With rVV10, we obtain for C10H24Cu2N4O8 in P-1 (at 1 GPa) (remark: not the ground state; doubtful: two programs disagree under rVV10) a hole effective mass (harmonic mean over directions) of 3.515 m₀ and a maximum local spin moment of 0.000 μB. Calculations on MnFeCo3Ni3 in P4mm (+1.2% biaxial strain in the (001) plane) with SCAN yield a total magnetic moment per atom of 1.7 μ_B/atom. With r2SCAN+rVV10, we obtain for C14H4S12 in P-1, no. 2 a V/N of 15 Å³/atom. Measurements on it find a volume of 15.67 Å³/atom (292 K, diffraction). Calculations on Cs2HfO3 in Cmcm, no. 63 with DFT (PBEsol) yield a V/N of 21 Å³/atom. With WC, we obtain for Au4CuGa2Zn in P4/mmm, no. 123 an electronic density of states near the Fermi level (within about 0.2 eV) of 0.311 states/eV per atom. Calculations on BaGaIrTi in F-43m, no. 216 with DFT-LDA yield a V/N of 19 Å³/atom. With r2SCAN meta-GGA, we obtain for Ti5Co2 in C2/c (-1% uniaxial strain along [010]) a maximum distance from Co to its first-shell neighbors of 2.928 Å. With r2SCAN-L, we obtain for CGaTi3 in Pm-3m, no. 221 a V/N of 14 Å³/atom. With r2SCAN meta-GGA, we obtain for AuCu3Pd6 in C2, no. 5 (on the lattice of Cu3AuAg6) (remark: doubtful: the average over energy may be far from the value at the Fermi level itself, and can even change the other way) an electronic density of states near the Fermi level (within about 0.2 eV) of 0.999 states/eV per atom. Calculations on TiCu5Au4 in C2/m with r2SCAN meta-GGA yield a heat of formation of -0.1 eV/atom. Calculations on Ta2Ru5 in R-3m with PET-OMAD-S (machine-learned potential) yield a heat of formation of 0.1 eV/atom. Calculations on Zr4TiO5 in C2/m with LAK (remark: doubtful: it includes the strain energy of another functional's geometry) yield a heat of formation of -2.7 eV/atom. Calculations on AuGeSb in P213, no. 198 (on the lattice of AuSnSb) with HSE06 hybrid DFT yield an electronic density of states near the Fermi level (within about 0.4 eV) of 0.338 states/eV per atom. Calculations on Al2PbRb2Sn in P4mm, no. 99 (+6.75% shear strain between [110] and [001]) with vdW-DF-C09 yield a strain energy per atom of 4.095 meV per atom and a shear stress σs of 0.615 GPa. With DFT (PBEsol), we obtain for CoTe4Ti2 in C2/m, no. 12 a frequency of the lowest Γ-point optical mode (negative values denote imaginary frequencies) of 81.61 1/cm. With TASK, we obtain for Br2Cl2CrK2 in I4/mmm, no. 139 an electronic density of states near the Fermi level (within about 0.2 eV) of 0.139 states/eV per atom, a spin polarization near EF of 100 % and a maximum local spin moment of 3.943 μB. Calculations on Cu2SnTe3 in Imm2, no. 44 (+0.5% biaxial strain in the (010) plane) with HISS yield a strain energy per atom of 0.476 meV per atom and a mean in-plane stress σ∥ (positive = tensile) of 0.519 GPa. Calculations on Sc2O3 in R-3c with DFT (PBEsol) (remark: without LO-TO splitting) yield a maximum zone-center phonon frequency (no LO-TO splitting) of 638 1/cm. When Sc2O3 (Ia-3) is measured, the highest zone-centre phonon is 669 cm⁻¹ (powder, Raman). Calculations on IKO6Pt in P312, no. 149 with TPSSh yield a computed smallest direct gap of 3.233 eV. With DFT-LDA, we obtain for Ga2STe in P4/mmm, no. 123 a V/N of 21 Å³/atom. With r2SCAN meta-GGA, we obtain for Au4In3Sb3 in P3m1, no. 156 (+2% biaxial strain in the (0001) plane, other dimensions held) an electronic density of states near the Fermi level (within about 0.2 eV) of 0.365 states/eV per atom, a strain energy per atom of 9.297 meV per atom and a mean in-plane stress σ∥ (positive = tensile) of 2.967 GPa. Calculations on C7H8N2O2 in P-1, no. 2 with r2SCAN+D3(BJ) yield a hole effective mass (harmonic mean over directions) of 2.994 m₀. Calculations on AlNbZn2 in P4/mmm, no. 123 with optB88-vdW yield an electronic density of states near the Fermi level (within about 0.2 eV) of 0.236 states/eV per atom and an average band velocity magnitude at EF of 6.519 10⁵ m/s. With SG4, we obtain for MoNi8V in Pmmm, no. 47 an electronic density of states near the Fermi level (within about 0.2 eV) of 1.470 states/eV per atom. Calculations on Ca3Ni4Sr in P3m1, no. 156 with r2SCAN meta-GGA yield a V/N of 26 Å³/atom. Calculations on As2Ba3Be3H3P in R3, no. 146 (+0.8% biaxial strain in the (10-10) plane) with PET-OMAD-S (machine-learned potential) yield a strain energy per atom of 0.844 meV per atom and a mean in-plane stress σ∥ (positive = tensile) of 0.945 GPa. Calculations on Cd3Cu2LiMg2 in C222, no. 21 with SevenNet-l3i5 (machine-learned potential) yield a heat of formation of -0.1 eV/atom. With DFT (PBEsol), we obtain for a sheet of In2Se4Zn (on the lattice of ZnIn2S4) (remark: doubtful) a WF of 6.1 eV. Calculations on Hg2MgTe6Zn3 in Pmm2, no. 25 (at 3 GPa) with DFT (PBEsol) yield a V/N of 29 Å³/atom. With BEEF-vdW, we obtain for TiNi3Au2 in Cmmm an electronic density of states near the Fermi level (within about 0.2 eV) of 0.545 states/eV per atom. With HSEsol, we obtain for CdHg3STe3 in Amm2, no. 38 (on the lattice of MgHg3STe3) a computed E_gap of 0.0 eV. Calculations on Cu3K2RbSb2 in R-3m, no. 166 with mBJ yield a computed smallest direct gap of 1.706 eV.